When AlSiTe₃ (P3̄1m) is calculated with hybrid DFT (HSE06), the theoretical direct band gap is 1.88 eV. When Na₂TiTeO₆ (R3) is calculated with hybrid DFT (HSE06), the theoretical direct band gap is 4.58 eV, the theoretical energy gap including spin-orbit interaction is 4.49 eV, the crystallographic density D_x is 4.24 g/cm³ and the energy relative to the most stable decomposition products is -35 meV/atom. We ran hybrid DFT (HSE06) on GaVO4 (P2/c) and found that its theoretical direct band gap is 2.92 eV, its crystallographic density D_x is 5.34 g/cm³ and its energy relative to the most stable decomposition products is 91 meV/atom. We ran hybrid DFT (HSE06) on BiCu₈Ga₇O₁₆ (P1) and found that its theoretical direct band gap is 2.03 eV. When Al₂Ge₂O₇ (C2/c) is calculated with hybrid DFT (HSE06), the theoretical direct band gap is 5.61 eV, the crystallographic density D_x is 4.07 g/cm³ and the energy relative to the most stable decomposition products is 12 meV/atom. We ran hybrid DFT (HSE06) on Ag₂MgSiSe₄ (I4̄2m) and found that its theoretical direct band gap is 1.86 eV. When Sr(VO)2(PO4)2 (Fdd2) is calculated with hybrid DFT (HSE06), the theoretical direct band gap is 3.42 eV, the crystallographic density D_x is 3.95 g/cm³ and the energy relative to the most stable decomposition products is -3 meV/atom. Measurements on SrHfO3 (Pnma) find a band gap of 6.1 eV (film, spectroscopic ellipsometry). We ran SCAN on strontium hafnate (Pnma) and found that its theoretical direct band gap is 4.68 eV.